compound & symmetry & method & volume [Å³ per atom] & measured \\
\hline
beta-PbO₂ & P4₂/mnm & BLYP & 15 & volume 13.88 Å³/atom (diffraction) \\